Computed values

AsMnRu (No. 129)
functional: r2SCAN
volume: 15.9 A^3/atom
observed: AsMnRu (P-62m): volume = 14.76 Å³/atom (diffraction)

LiNaTe (No. 62)
functional: PBE
volume: 24.8 A^3/atom
observed: volume = 25.07 Å³/atom (diffraction)

Ag$_3$AuO$_2$ (No. 12)
functional: HSE06
calculated band-gap energy: 1.56 eV

CoGaMn$_2$ (No. 216)
functional: r2SCAN
ΔH$_f$: -0.21 eV atom⁻¹

CsOS$_2$V$_2$ (No. 123)
functional: r2SCAN
net spin moment: 0.00 μB/atom

Bi$_2$Ca$_6$O$_9$ (No. 3)
functional: r2SCAN
ρ: 5.03 g cm⁻³
energy relative to competing phases: 70 meV atom⁻¹
crystal binding energy relative to isolated atoms: 5.10 eV atom⁻¹

Be$_2$La$_2$O$_5$ (No. 15)
functional: PBE
ρ: 4.51 g cm⁻³
energy relative to competing phases: 181 meV atom⁻¹
crystal binding energy relative to isolated atoms: 6.44 eV atom⁻¹
observed: Be2La2O5 (monoclinic, C2/c): density = 6.061 g/cm³ (single crystal)

Al1 Cl6 Fr3 (C2/m, No. 12)
functional: r²SCAN+rVV10
ΔH$_f$: -2.15 eV atom⁻¹

Nb$_2$O$_{12}$Sr$_3$V$_2$ (No. 38)
functional: r²SCAN+U
ΔH$_f$: -3.05 eV atom⁻¹

KBaTa2S6 (P-6m2)
functional: r²SCAN+rVV10
ΔH$_f$: -1.56 eV atom⁻¹

KBS2O8 (P1)
functional: r2SCAN
net spin moment: 0.00 μB/atom

BaF$_2$SrTe (No. 129)
functional: r²SCAN+rVV10
volume: 24.4 A^3/atom

FLuTe (No. 194)
functional: HSE06
calculated band-gap energy: 1.09 eV

CdLi$_2$S$_4$Sn (No. 121)
functional: r2SCAN
volume: 22.7 A^3/atom
observed: CdLi2S4Sn (Pmn21): volume = 22.48 Å³/atom (296 K, diffraction)

GeIn$_2$P$_2$ (No. 160)
functional: r2SCAN
ρ: 4.79 g cm⁻³
energy relative to competing phases: 23 meV atom⁻¹
crystal binding energy relative to isolated atoms: 3.37 eV atom⁻¹

CaEu2H6 (P-62m)
functional: r²SCAN+U, with Eu²⁺ and U = 5 eV
energy position of the first unoccupied 4f state from r²SCAN+U: 11.2 eV
r2SCAN+U energy of the highest occupied 4f state: 1.0 eV

ClGdLa$_2$O$_4$ (No. 123)
functional: a learned potential, which relaxed it where DFT didn't
MLIP-relaxed volume: 18.08 A^3/atom
formation energy (MLIP relaxation, no DFT): -3.556 eV atom⁻¹
MLIP E$_{hull}$ (MLIP-relaxed structure): 139 meV atom⁻¹

F$_8$GeMn (No. 44), element: Li
functional: r²SCAN+U
average Li binding energy at interstitial sites: 5.85 eV atom⁻¹
average Li intercalation voltage: 5.85 V
ΔV/V$_0$ on Li insertion: 14.0 %
lithium atoms accommodated per host formula unit: 1
energy of the Li-filled structure relative to competing phases: 36 meV atom⁻¹

NbRhSi (No. 62)
functional: PBE
net spin moment: 0.00 μB/atom

Be$_2$Ge$_2$U (No. 139)
functional: PBE
maximum local magnetic moment: 1.98 μB
magnetization: 0.34 T
absolute value of the spin polarization at E$_F$: 70 %
energy gain of the FM state over the most stable alternative spin configuration: 10 meV per magnetic atom

LiFeSe2 (P3m1)
functional: r2SCAN
ρ: 3.95 g cm⁻³
crystal binding energy relative to isolated atoms: 3.50 eV atom⁻¹

K2Ba3S6 (Pmm2)
functional: HSE06
calculated band-gap energy: 2.61 eV

Cs$_3$NiO$_4$ (No. 2)
functional: r²SCAN+U
maximum local magnetic moment: 0.74 μB
magnetization: 0.06 T
energy gain of the FM state over the most stable alternative spin configuration: 2 meV per magnetic atom

wurtzite MnO
functional: r²SCAN+rVV10
net spin moment: 0.00 μB/atom